[PBEsol] TiLi₂Al in Fm3̄m, #225: volume = 14.5 A^3/atom
[PBEsol] c-boron nitride: volume = 5.9 A^3/atom; vs observed: volume 5.91 Å³/atom (diffraction)